{"compound": "CuNdO3", "space_group": "Imma", "method": "r²SCAN+U", "remark": "4f levels left out", "calculated smallest valence-to-conduction band separation at the same k-point [eV]": 1.13}
{"compound": "BeLi2F4", "space_group": "Fd-3m", "method": "r2SCAN", "calculated smallest valence-to-conduction band separation at the same k-point [eV]": 10.12}
{"compound": "AlZnAgO3", "space_group": "P2_1", "method": "r2SCAN", "calculated smallest valence-to-conduction band separation at the same k-point [eV]": 1.34}
{"compound": "PbY2ZrO6", "space_group": "R3", "method": "HSE06", "calculated smallest valence-to-conduction band separation at the same k-point [eV]": 4.05}
{"compound": "SnZrF8", "space_group": "P4_2/m", "method": "HSE06", "calculated smallest valence-to-conduction band separation at the same k-point [eV]": 7.72}
{"compound": "LiMn3AlO8", "space_group": "R-3m", "method": "HSE06", "calculated smallest valence-to-conduction band separation at the same k-point [eV]": 3.86, "crystal density [g cm⁻³]": 4.21, "formation energy with respect to competing phases [meV atom⁻¹]": 54}
{"compound": "Li5Mn7O16", "space_group": "Pnnm", "method": "r²SCAN+U", "calculated smallest valence-to-conduction band separation at the same k-point [eV]": 1.23}
{"compound": "InFeO3", "space_group": "R3m", "method": "HSE06", "calculated smallest valence-to-conduction band separation at the same k-point [eV]": 3.05}
{"compound": "YLaSiS5", "space_group": "P2_1/c", "method": "r²SCAN+rVV10", "calculated smallest valence-to-conduction band separation at the same k-point [eV]": 1.57}
{"compound": "RuO(NO3)2", "space_group": "C2/m", "method": "r²SCAN+rVV10", "calculated smallest valence-to-conduction band separation at the same k-point [eV]": 0.55}
{"compound": "CaB4O7", "space_group": "P4_12_12", "method": "HSE06", "calculated smallest valence-to-conduction band separation at the same k-point [eV]": 8.83, "crystal density [g cm⁻³]": 3.35}
{"compound": "OsCrO4", "space_group": "I4_1md", "method": "HSE06", "calculated smallest valence-to-conduction band separation at the same k-point [eV]": 1.18}
{"compound": "Ca3Sr2O5", "space_group": "C2/m", "method": "r2SCAN", "calculated smallest valence-to-conduction band separation at the same k-point [eV]": 4.18}
{"compound": "Cs4TeS", "space_group": "P4/mmm", "method": "HSE06", "calculated smallest valence-to-conduction band separation at the same k-point [eV]": 2.61}
{"compound": "Al3GaNi2O8", "space_group": "P4_122", "method": "r2SCAN", "calculated smallest valence-to-conduction band separation at the same k-point [eV]": 2.95}
{"compound": "AgFe3S5", "space_group": "P21", "method": "HSE06", "calculated smallest valence-to-conduction band separation at the same k-point [eV]": 1.76}
{"compound": "AlMgON", "space_group": "Pca2_1", "method": "HSE06", "calculated smallest valence-to-conduction band separation at the same k-point [eV]": 4.33}
{"compound": "2H-MoS2", "space_group": "P63/mmc", "method": "HSE06", "calculated smallest valence-to-conduction band separation at the same k-point [eV]": 2.12, "calculated electronic band gap Eg with SOC included [eV]": 1.44}
{"compound": "wurtzite InP", "space_group": "P6_3mc", "method": "HSE06", "calculated smallest valence-to-conduction band separation at the same k-point [eV]": 1.48, "calculated electronic band gap Eg with SOC included [eV]": 1.45, "lab value": "InP (P63mc): band gap = 1.42 eV (nanostructure, 300 K, photoluminescence)"}
{"compound": "AlInAg2O4", "space_group": "P-3m1", "method": "r²SCANh", "calculated smallest valence-to-conduction band separation at the same k-point [eV]": 2.85, "crystal density [g cm⁻³]": 6.87, "formation energy with respect to competing phases [meV atom⁻¹]": 98}
{"compound": "MoNbSr2O6", "space_group": "I4/m", "method": "HSE06", "calculated smallest valence-to-conduction band separation at the same k-point [eV]": 1.78}
{"compound": "NbVO5", "space_group": "Cc", "method": "HSE06", "calculated smallest valence-to-conduction band separation at the same k-point [eV]": 3.65}
{"compound": "naphthalene (C10H8)", "method": "HSE06", "calculated smallest valence-to-conduction band separation at the same k-point [eV]": 3.98, "lab value": "band gap = 5.5 eV (upper end of the quoted range of measured gaps)"}
{"compound": "NiSi2O5", "space_group": "P1", "method": "r²SCAN+U", "calculated smallest valence-to-conduction band separation at the same k-point [eV]": 4.04}